DFT results

| Crystal | Symmetry | Case | Functional | Remark | Result | lab value |
|---|---|---|---|---|---|---|
| tetragonal Sn2InAg | P4/mmm | +6.75% shear strain between [100] and [001] | AM05 | - | density of electronic states g(E) within roughly 0.2 eV on either side of the Fermi level 0.373 states/eV per atom; ⟨vF⟩ 9.534 10⁵ m/s; shear stress 0.894 GPa | - |
| rhombohedral ordered ZnS0.2Se0.8 | R3m | - | GGA-PBEsol | without LO-TO splitting | highest-frequency Γ mode without LO–TO splitting 315 cm⁻¹ | - |
| Mg2SSe | P-4m2 | -2.4% uniaxial strain along [001] | PBEsol on HSE06 bands + spin-orbit coupling | - | one-third of the trace of the electron mobility tensor at 300 K 231.6 cm²/(V s); longitudinal electron mobility (parallel to stress, 300 K) 236.1 cm²/(V s); average μe perpendicular to the stress direction at T = 300 K 229.3 cm²/(V s); isotropically averaged hole mobility (T = 300 K) 12.18 cm²/(V s); hole mobility along the stress direction at 300 K 10.41 cm²/(V s); 300 K mobility of holes averaged over directions perpendicular to the stress 13.06 cm²/(V s) | - |
| CuCdSn2Sb4 | I-4 | - | PET-OMat-S (machine-learned potential) | - | C44 16.39 GPa; VRH Poisson's ratio 0.365; speed of sound (longitudinal, polycrystalline) 3.173 km/s; polycrystalline transverse sound velocity 1.462 km/s; elastic Debye temperature θD 152.7 K | - |
| wurtzite zinc sulphide | P6_3mc | -1.5% uniaxial strain along [1-100] | PET-OMAD-S+D3(BJ) (machine-learned potential) | - | cell volume per atom 19 Å³/atom | unstrained ZnS (P63mc): volume 19.81 Å³/atom (diffraction) |
| rhombohedral HfSnO3 | R3m | -1.5% biaxial strain in the (0001) plane | r²SCAN | without LO-TO splitting | highest-frequency Γ mode without LO–TO splitting 628 cm⁻¹ | - |
| rhombohedral Al2RaBr6 | R3 | - | rVV10 | - | C33 21.22 GPa; C44 4.61 GPa; VRH Poisson's ratio 0.366 | - |
| Ta2CrTiMn2 | C2/m | on the lattice of Ta2CrMn2Co | HSE | - | calculated bandgap 0.0 eV | - |
| orthorhombic Ag2GeSe2Te | Imm2 | - | HSE | - | enthalpy of formation -0.2 eV/atom | - |
| tetragonal MgPd2Sc3 | P4/mmm | on the lattice of Sc3Pd2Zn | r²SCAN | - | e-ph resistivity at 300 K (I ∥ ab) 16.93 μΩ-cm; c-axis ρe-ph at 300 K 39.92 μΩ-cm; λep 0.359; electron mean free path λ (300 K) 5.782 nm | - |
| TiTaNbIr | F-43m | -0.5% biaxial strain in the (001) plane | WC | - | cell volume per atom 16 Å³/atom | - |
| orthorhombic HfSeH2 | Pmn2_1 | - | GGA-PBEsol | - | elastic Debye temperature θD 424.4 K | - |
| Rb2Be2Br5Cl | Cm | - | HSE | - | calculated bandgap 5.6 eV | - |
| double perovskite Ba2ScTaO6 | Fm-3m | - | DFT-LDA | - | orientationally averaged electronic relative permittivity εr,∞ 5.045; orientationally averaged refractive index in the long-wavelength limit 2.246; optical anisotropy Δn (ne − no) 0.000 | - |
| trigonal GeSi2 | P-3m1 | at 1 GPa | optB88-vdW | - | calculated lowest direct bandgap 1.090 eV | - |
| trigonal MnCa2O3 | P-3m1 | - | GGA-PBEsol | without LO-TO splitting | highest-frequency Γ mode without LO–TO splitting 501 cm⁻¹ | - |
| cubic ordered LaSe0.75S0.25 | Pm-3m | on the lattice of Y4Se3S | r²SCAN | - | mean NN distance 2.853 Å; mean distance between the lanthanum site and the 6 closest atoms 2.853 Å | - |
| Al5N2P2Sb | R3m | +1.5% uniaxial strain along [11-20] | HSE | - | energy relative to the unstrained structure 0.278 meV atom⁻¹; σ (uniaxial, tension positive) 1.036 GPa | - |
| orthorhombic NiMg2N2 | Fmmm | - | GGA-PBEsol | doubtful: it relaxed to a cell whose proportions differ from the given one's by over 8% | cell volume per atom 11 Å³/atom | - |
| cubic Cu4AuEr | F-43m | +1.2% biaxial strain in the (001) plane | HSE | - | net spin moment 0.6 μB per atom | - |
| Sn3Se4Te2 | P-3m1 | - | rVV10 | - | C33 18.93 GPa; C44 8.54 GPa; VRH Poisson's ratio 0.321 | - |
| tetragonal CsFrAt2 | P4/mmm | - | PET-MAD-S 1.6 (machine-learned potential) | - | enthalpy of formation -1.7 eV/atom | - |
| cubic Bi3CdN | Pm-3m | - | LDA (VWN) | - | density of electronic states g(E) within roughly 0.2 eV on either side of the Fermi level 0.561 states/eV per atom | - |
| MgTiPtPd | F-43m | - | GGA-PBEsol | - | density of electronic states g(E) within roughly 0.2 eV on either side of the Fermi level 0.791 states/eV per atom; ⟨vF⟩ 3.619 10⁵ m/s; Hill-averaged shear modulus GH 35.45 GPa; modulus of elasticity (Hill average) 98.95 GPa; C11 171.8 GPa; C12 151.4 GPa | - |
| K2Sr2AsP | P-4m2 | - | GGA-PBEsol | doubtful | static εr 10 | - |
| TiMoPtAl | Pmmm | - | SevenNet-0 (machine-learned potential) | - | enthalpy of formation -0.8 eV/atom | - |
| trigonal ZrGe2O6 | P-31m | +4.5% shear strain between [11-20] and [0001] | r²SCAN | without LO-TO splitting | highest-frequency Γ mode without LO–TO splitting 784 cm⁻¹ | - |
| hexagonal CuAgLa2Si2 | P-6m2 | - | HSE | - | C33 113.5 GPa; C44 50.29 GPa; VRH Poisson's ratio 0.242; speed of sound (longitudinal, polycrystalline) 4.909 km/s; polycrystalline transverse sound velocity 2.866 km/s; elastic Debye temperature θD 334.5 K | - |
| monoclinic InCdTi10 | C2/m | -1% uniaxial strain along [100] | PET-OMAD-S (machine-learned potential) | doubtful: it relaxed to a cell whose proportions differ from the given one's by over 8% | lowest Γ-point phonon frequency excluding acoustic modes (imaginary reported as negative) 84.44 cm⁻¹ | - |
| Cd2Sn3O8 | C2/m | at 6 GPa | r²SCAN | - | calculated lowest direct bandgap 2.103 eV | - |
| orthorhombic Ga3BNP3 | Amm2 | - | GGA-PBEsol | - | lowest Γ-point phonon frequency excluding acoustic modes (imaginary reported as negative) 94.38 cm⁻¹ | - |
| RuRh2Ag | P3m1 | on the lattice of RuCo2Ag | r²SCAN | - | density of electronic states g(E) within roughly 0.2 eV on either side of the Fermi level 1.164 states/eV per atom; ⟨vF⟩ 3.474 10⁵ m/s | - |